First-principles data

The Rh_Zr defect in monoclinic ZrO2 (substituted fraction x = 1/8) was studied in DD-RSH-CAM (remark: doubtful), where its calculated widest gap near the Fermi level equals 3.518 eV. Experiment gives undoped ZrO2 (P21/c) a band gap of 5.5 eV.

The Te_Sb defect (8-fold site) in BaCaZnSb2 [Cmc2_1] (substituted fraction x = 1/12) was studied in DFT-HSE06, where its calculated widest gap near the Fermi level equals 0.427 eV and its calculated gap between filled and empty levels equals 0.000 eV.

AgAlO2 [Pna21] was studied in HISS, where its calculated widest gap near the Fermi level equals 3.253 eV and its calculated gap between filled and empty levels equals 3.253 eV. As measured, it has a band gap of 2.95 eV (orthorhombic β).

Within evGW0@r²SCAN, the Ga_B defect in BN [F-43m] (substituted fraction x = 1/27) is found to have a calculated widest gap near the Fermi level of 5.873 eV and a calculated gap between filled and empty levels of 5.873 eV. Experimentally, undoped BN (cubic, F-43m) has a band gap of 6.0 eV.

Within DFT-r2SCAN, Sb substituting for Si in K3SiTe3 [C2/m] (1 in 4) is found to have a calculated widest gap near the Fermi level of 0.916 eV and a calculated gap between filled and empty levels of 0.000 eV.

Within RS-DDH, Li2MnBr5 [Cm] (remark: doubtful) is found to have a calculated widest gap near the Fermi level of 2.281 eV.

cation-ordered wurtzite Zn3WN4 was studied in DFT-HSE06, where its calculated widest gap near the Fermi level equals 3.830 eV and its calculated gap between filled and empty levels equals 3.830 eV. As measured, it has a band gap of 4.0 eV (powder, diffuse reflectance).

RbSe [P31m] was studied in LAK, where its calculated widest gap near the Fermi level equals 1.423 eV and its calculated gap between filled and empty levels equals 1.423 eV.

A neutral Se-on-B antisite in K2B2Se7 [P-1] (44-atom cell) was studied in DFT-HSE06, where its calculated widest gap near the Fermi level equals 0.997 eV, its calculated gap between filled and empty levels equals 0.890 eV, its net spin moment of the cell equals 1 μB and its largest spin moment on one atom equals 0.342 μB.

Within DFT-HSE06, the Hg_Cd defect (site 6 of 6) in CdS [Cm] (substituted fraction x = 1/18) is found to have a calculated widest gap near the Fermi level of 2.001 eV and a calculated gap between filled and empty levels of 2.001 eV. As measured, undoped CdS (wurtzite, zincblende) has a band gap of 2.42 eV (300 K, direct).

Within DFT-HSE06, the neutral V_O defect in LaZrNO2 [Pnma] (40 atoms/cell) is found to have a calculated widest gap near the Fermi level of 1.641 eV and a calculated gap between filled and empty levels of 0.690 eV. Experiment gives undoped LaZrNO2 (Pnma) a band gap of 2.8 eV.

In substituting for Al (6-fold site) in Al2SiO5 [Pnnm] (1 in 8) was studied in AM05, where its calculated widest gap near the Fermi level equals 4.581 eV and its calculated gap between filled and empty levels equals 4.581 eV. Measurements on undoped Al2SiO5 (andalusite, Pnnm) find a band gap of 9.2 eV (300 K, normal-incidence specular reflectance).